InGa5N6 [Cm, No. 8] (biaxial ε_∥ = -1.5%, (001) plane) was studied in GGA-PBEsol, where its lattice parameter a equals 11.78 Å, its unit-cell edge length b equals 3.184 Å, its unit-cell parameter c equals 7.805 Å, its theoretical density equals 6.433 g cm⁻³, its average nearest-neighbor distance ⟨d_NN⟩ equals 1.947 Å and its min. N–1NN distance equals 1.905 Å. Within GGA-PBE, CoWP [Pnma, No. 62] (biaxial ε_∥ = -2.4%, (001) plane) is found to have a lattice parameter a of 5.651 Å, a unit-cell edge length b of 3.668 Å, a unit-cell parameter c of 6.900 Å, a theoretical density of 12.71 g cm⁻³, an average nearest-neighbor distance ⟨d_NN⟩ of 2.239 Å and a min. Co–1NN distance of 2.155 Å. A sheet of TiSnS2Se2 was studied in GGA-PBE, where its lattice parameter a equals 3.579 Å, its unit-cell edge length b equals 6.498 Å, its average nearest-neighbor distance ⟨d_NN⟩ equals 2.544 Å and its thickness excluding van der Waals radii equals 3.247 Å. GaAlN2 [P3m1] (+1% biaxial strain in the (0001) plane) was studied in GGA-PBEsol, where its lattice parameter a equals 3.180 Å, its unit-cell parameter c equals 5.074 Å, its theoretical density equals 4.662 g cm⁻³, its average nearest-neighbor distance ⟨d_NN⟩ equals 1.917 Å, its min. Ga–1NN distance equals 1.946 Å and its longest Ga bond length in the first coordination shell equals 1.965 Å. LaIr3GeSi [P-6m2] was studied in GGA-PBEsol, where its lattice parameter a equals 5.604 Å, its unit-cell parameter c equals 3.744 Å, its theoretical density equals 13.31 g cm⁻³ and its average nearest-neighbor distance ⟨d_NN⟩ equals 2.592 Å. LiMg2Ga [Fm-3m, No. 225] was studied in GGA-PBE, where its lattice parameter a equals 6.665 Å, its theoretical density equals 2.810 g cm⁻³ and its average nearest-neighbor distance ⟨d_NN⟩ equals 2.886 Å. Experiment gives LiMg2Ga (Fm-3m) a = 6.569 Å (diffraction). Within GGA-PBEsol, MoB4 [Immm] (+2% biaxial strain in the (001) plane) is found to have a lattice parameter a of 3.001 Å, a unit-cell edge length b of 5.052 Å, a unit-cell parameter c of 5.736 Å, a theoretical density of 5.316 g cm⁻³, an average nearest-neighbor distance ⟨d_NN⟩ of 1.860 Å and a min. B–1NN distance of 1.775 Å. Experiment gives unstrained MoB4 (hexagonal) a density of 6.18 g/cm³ (theoretical density). ordered Ge0.25Si0.75 [C2/m, No. 12] (under an applied pressure of 4 GPa) was studied in r²SCAN, where its lattice parameter a equals 12.71 Å, its unit-cell edge length b equals 3.834 Å, its unit-cell parameter c equals 6.632 Å, its theoretical density equals 3.276 g cm⁻³, its average nearest-neighbor distance ⟨d_NN⟩ equals 2.331 Å and its min. Ge–1NN distance equals 2.355 Å. Within GGA-PBE, V5Sb3P [P63/mcm, No. 193] is found to have a lattice parameter a of 7.806 Å and a unit-cell parameter c of 5.567 Å. Within PBE+D3(BJ), ordered In0.5Ga0.5S [P-6m2, No. 187] (biaxial ε_∥ = -1%, (0001) plane) is found to have a lattice parameter a of 3.696 Å, a unit-cell parameter c of 15.92 Å, a theoretical density of 4.385 g cm⁻³, an average nearest-neighbor distance ⟨d_NN⟩ of 2.436 Å, a min. In–1NN distance of 2.492 Å and a longest In bond length in the first coordination shell of 2.776 Å. Within GGA-PBE, Zr2TiSiO8 [Cmm2] is found to have a lattice parameter a of 6.562 Å, a unit-cell edge length b of 6.627 Å, a unit-cell parameter c of 6.148 Å, a theoretical density of 4.800 g cm⁻³ and an average nearest-neighbor distance ⟨d_NN⟩ of 1.911 Å. BaPbAl4Te8 [P422] (-3% biaxial strain in the (001) plane) was studied in GGA-PBE, where its lattice parameter a equals 8.211 Å, its unit-cell parameter c equals 6.841 Å, its theoretical density equals 5.305 g cm⁻³, its average nearest-neighbor distance ⟨d_NN⟩ equals 2.772 Å, its min. Al–1NN distance equals 2.654 Å and its longest Al bond length in the first coordination shell equals 2.657 Å. cobalt aluminide [P-3m1, No. 164] was studied in GGA-PBEsol, where its lattice parameter a equals 2.665 Å, its unit-cell parameter c equals 12.50 Å, its theoretical density equals 5.568 g cm⁻³ and its average nearest-neighbor distance ⟨d_NN⟩ equals 2.487 Å. When Co0.4989Al0.4989 (alloy, B2, Pm-3m) is measured, the density is 6000 kg/m³ (polycrystal). ordered Zr0.75Hf0.25O2 [Amm2, No. 38] (uniaxially strained by -1% along [100]) was studied in GGA-PBE, where its lattice parameter a equals 3.579 Å, its unit-cell edge length b equals 7.271 Å, its unit-cell parameter c equals 10.54 Å, its theoretical density equals 7.021 g cm⁻³, its average nearest-neighbor distance ⟨d_NN⟩ equals 2.070 Å and its min. Zr–1NN distance equals 2.069 Å. Te2MoO9 [Cmmm, No. 65] (under an applied pressure of 5 GPa) was studied in GGA-PBE, where its lattice parameter a equals 7.226 Å, its unit-cell edge length b equals 12.70 Å, its unit-cell parameter c equals 3.789 Å, its theoretical density equals 4.731 g cm⁻³, its average nearest-neighbor distance ⟨d_NN⟩ equals 1.898 Å and its avg. NN distance at the Te site (6 neighbors) equals 1.910 Å. Ba3HfTi2O9 [Pmm2] (+1.2% biaxial strain in the (100) plane) was studied in GGA-PBE, where its lattice parameter a equals 4.057 Å, its unit-cell edge length b equals 12.28 Å, its unit-cell parameter c equals 4.233 Å, its theoretical density equals 6.539 g cm⁻³, its average nearest-neighbor distance ⟨d_NN⟩ equals 2.133 Å and its min. Ba–1NN distance equals 2.819 Å. Within PBE+D3(BJ), HfZrS2TeSe [Pm, No. 6] (biaxial ε_∥ = -3.6%, (001) plane) is found to have a lattice parameter a of 6.177 Å, a unit-cell edge length b of 3.580 Å, a unit-cell parameter c of 12.63 Å, a theoretical density of 6.429 g cm⁻³, an average nearest-neighbor distance ⟨d_NN⟩ of 2.591 Å and a min. S–1NN distance of 2.490 Å. MgCd2ZnO4 [Pm] (+0.8% biaxial strain in the (100) plane) was studied in GGA-PBEsol, where its lattice parameter a equals 5.194 Å, its unit-cell edge length b equals 3.435 Å, its unit-cell parameter c equals 6.178 Å, its theoretical density equals 5.702 g cm⁻³, its average nearest-neighbor distance ⟨d_NN⟩ equals 2.027 Å and its min. Cd–1NN distance equals 2.187 Å. ordered Ga0.5Al1.5O3 [R3, No. 146] (biaxial ε_∥ = -1.5%, (11-20) plane) was studied in GGA-PBEsol, where its lattice parameter a equals 4.790 Å, its unit-cell parameter c equals 12.92 Å, its theoretical density equals 4.727 g cm⁻³, its average nearest-neighbor distance ⟨d_NN⟩ equals 1.856 Å, its min. Al–1NN distance equals 1.846 Å and its longest Al bond length in the first coordination shell equals 1.980 Å. Within GGA-PBEsol, ScGaTe2H2 [Pmm2] is found to have a lattice parameter a of 3.350 Å, a unit-cell edge length b of 4.012 Å, a unit-cell parameter c of 7.800 Å, a theoretical density of 5.891 g cm⁻³ and an average nearest-neighbor distance ⟨d_NN⟩ of 2.223 Å. Within GGA-PBE, LaLuY2O6 [P3m1, No. 156] (biaxial ε_∥ = -2.25%, (0001) plane) is found to have a lattice parameter a of 3.628 Å, a unit-cell parameter c of 12.15 Å, a theoretical density of 7.045 g cm⁻³, an average nearest-neighbor distance ⟨d_NN⟩ of 2.269 Å, a min. Y–1NN distance of 2.185 Å and a longest Y bond length in the first coordination shell of 2.571 Å. Within GGA-PBEsol, TiNbV2N4 [P3m1, No. 156] is found to have a lattice parameter a of 3.468 Å, a unit-cell parameter c of 8.272 Å, a theoretical density of 5.755 g cm⁻³, an average nearest-neighbor distance ⟨d_NN⟩ of 1.984 Å, a min. V–1NN distance of 1.961 Å and a longest V bond length in the first coordination shell of 2.117 Å. Within GGA-PBE, marcasite-type osmium diphosphide (uniaxially strained by +0.8% along [010]) is found to have a lattice parameter a of 5.117 Å, a unit-cell edge length b of 5.984 Å, a unit-cell parameter c of 2.947 Å, a theoretical density of 9.282 g cm⁻³, an average nearest-neighbor distance ⟨d_NN⟩ of 2.297 Å and a min. Os–1NN distance of 2.374 Å. Experiment gives OsP2 (Pnnm) a = 5.101, b = 5.902, c = 2.918 Å (diffraction, on the paper's own axes). Experiment gives unstrained OsP2 (Pnnm) a density of 9.531 g/cm³ (300 K). SrRh3Co3As4 [P-6m2] was studied in GGA-PBE, where its lattice parameter a equals 7.210 Å and its unit-cell parameter c equals 3.701 Å. Within GGA-PBE, GaAlSe3 [C2/m, No. 12] (under an applied pressure of 2 GPa) is found to have a lattice parameter a of 16.22 Å, a unit-cell edge length b of 3.819 Å, a unit-cell parameter c of 7.383 Å, a theoretical density of 4.969 g cm⁻³, an average nearest-neighbor distance ⟨d_NN⟩ of 2.447 Å and a min. Se–1NN distance of 2.388 Å. Mo3SnS8 [P-6m2, No. 187] was studied in r2SCAN+D3(BJ), where its lattice parameter a equals 3.274 Å, its unit-cell parameter c equals 24.49 Å, its theoretical density equals 4.843 g cm⁻³ and its average nearest-neighbor distance ⟨d_NN⟩ equals 2.446 Å. Within GGA-PBE, Sc3Nb3Ni10B4 [Amm2, No. 38] is found to have a lattice parameter a of 2.922 Å, a unit-cell edge length b of 13.12 Å and a unit-cell parameter c of 12.78 Å. Sn5Ge7 [C2] was studied in r²SCAN, where its lattice parameter a equals 8.897 Å, its unit-cell edge length b equals 8.964 Å, its unit-cell parameter c equals 7.541 Å, its theoretical density equals 6.085 g cm⁻³, its average nearest-neighbor distance ⟨d_NN⟩ equals 2.587 Å and its lattice angle β of the conventional cell equals 90.34 deg. Within PBE+U, Eu2Cu12Zn3Ga2 [R-3m] is found to have a lattice parameter a of 8.886 Å and a unit-cell parameter c of 12.78 Å. Sr2PbTiO6 [P4/mmm, No. 123] was studied in GGA-PBEsol, where its lattice parameter a equals 5.719 Å, its unit-cell parameter c equals 4.091 Å, its theoretical density equals 6.531 g cm⁻³, its average nearest-neighbor distance ⟨d_NN⟩ equals 2.146 Å and its minimum distance from Pb to any other atom equals 2.046 Å. BiPd [P63/mmc, No. 194] was studied in GGA-PBEsol, where its lattice parameter a equals 4.263 Å, its unit-cell parameter c equals 5.617 Å, its theoretical density equals 11.85 g cm⁻³, its average nearest-neighbor distance ⟨d_NN⟩ equals 2.821 Å, its min. Pd–1NN distance equals 2.808 Å and its longest Pd bond length in the first coordination shell equals 2.834 Å. In the lab, it shows a = 4.23, c = 5.69 Å (sobolevskite) and a density of 11.88 g/cm³ (sobolevskite, X-ray density). Within GGA-PBEsol, PtNi3SiGe3 [Pm, No. 6] is found to have a lattice parameter a of 5.341 Å, a unit-cell edge length b of 3.489 Å, a unit-cell parameter c of 5.844 Å, a theoretical density of 9.410 g cm⁻³, an average nearest-neighbor distance ⟨d_NN⟩ of 2.346 Å and a lattice angle β of the conventional cell of 90.46 deg.